DFT results

Crystal	Space group	Case	Method	Remark	Result	measured
ordered Hf0.2Ti0.8Te2	P-3m1, #164	-	HSE06+D3(BJ)	-	density of states within about 0.4 eV of the Fermi level 0.299 states/eV per atom	-
Li3N (trilithium nitride)	Pm-3m, #221	-	hybrid DFT (HSE06)	-	onset of strong absorption (10 per μm) 3.330 eV; reflectance at 589 nm 14.12 %; refractive index at 589 nm 2.204; extinction coefficient at 589 nm 0.000; refractive index at 193 nm 1.491; extinction coefficient at 193 nm 0.845	Li3N (P6/mmm): refractive index = 2.12 (at 589 nm)
TiCr2AlC2	P63/mmc	+2% uniaxial strain along [0001]	rVV10	-	density of states within about 0.4 eV of the Fermi level 0.691 states/eV per atom; spin polarisation near the Fermi level 11.97 %; largest spin moment on one atom 0.616 μB	-
Cu4Cd3PbBi4	P-43m	-	vdW-DF3-opt1	-	density of states within about 0.4 eV of the Fermi level 0.345 states/eV per atom	-
Ge1 In2 O6 Pt1	R3, #146	+3.6% uniaxial strain along [0001]	DFT (PBEsol)	-	volume 12 Å³/atom	-
Co4 Ga1	I4/m, #87	-3.6% biaxial strain in the (001) plane	optB88-vdW+SOC	-	density of states within about 0.2 eV of the Fermi level 1.364 states/eV per atom; largest spin moment on one atom 1.237 μB; largest orbital moment on one atom, in size 0.065 μB	-
Hf1 N8 Si5	I-4, #82	+3% biaxial strain in the (001) plane	hybrid DFT (HSE06)	-	lattice constant a 6.847 Å; lattice constant c 6.313 Å; density 4.835 g/cm³; mean distance to the nearest neighbour 1.763 Å; shortest distance from N to its first shell of neighbours 1.713 Å; longest distance from N to its first shell of neighbours 1.834 Å	-
hexagonal yttrium(III) oxide	P-3m1, #164	-	hybrid DFT (HSE06)	-	bulk modulus 151 GPa	Y2O3 (cubic, Ia-3): bulk modulus = 150 GPa
I4 K1 Sb1	C2/m, #12	-	PBEsol+D3	doubtful	electron effective mass 0.50 m_e	-
Ba2 O4 Ta1	I4/mmm, #139	-	MACE-MPA-0 (machine-learned potential)	-	bulk modulus 71 GPa	-
BN (boron nitride)	Fmm2, #42	+4.5% shear strain between [100] and [010]	rev-vdW-DF2	doubtful: the k-points may have missed a band edge, or a crossing of bands	theoretical smallest direct gap 4.479 eV	BN (hexagonal (layered), P63/mmc): smallest direct gap = 6.42 eV (film, 300 K, photocurrent excitation spectroscopy)
Bi1 O6 Ra1 Sb1 Sr1	F-43m, #216	-	hybrid DFT (HSE06)	-	theoretical band gap 2.7 eV	-
Ge1 K2 Pb1 Se4 Sn1	Cm, #8	-	DFT (PBEsol)	-	volume 29 Å³/atom	-
Ge1 Mo1 Pt1	Pnma, #62	-	SCAN+rVV10	-	density of states within about 0.4 eV of the Fermi level 0.658 states/eV per atom	-
Ge3 Ni2 Pt1 Si3	Amm2, #38	at 16 GPa	rSCAN	doubtful	density of states within about 0.2 eV of the Fermi level 0.357 states/eV per atom	-
Fe3 S4 Zn1	P-43m, #215	-	WC	not the ground state; doubtful	density of states within about 0.2 eV of the Fermi level 1.013 states/eV per atom; shear modulus (Hill average) 23.59 GPa; Young's modulus (Hill average) 64.79 GPa; elastic constant C11 142.3 GPa; elastic constant C12 56.64 GPa; elastic constant C44 15.47 GPa	-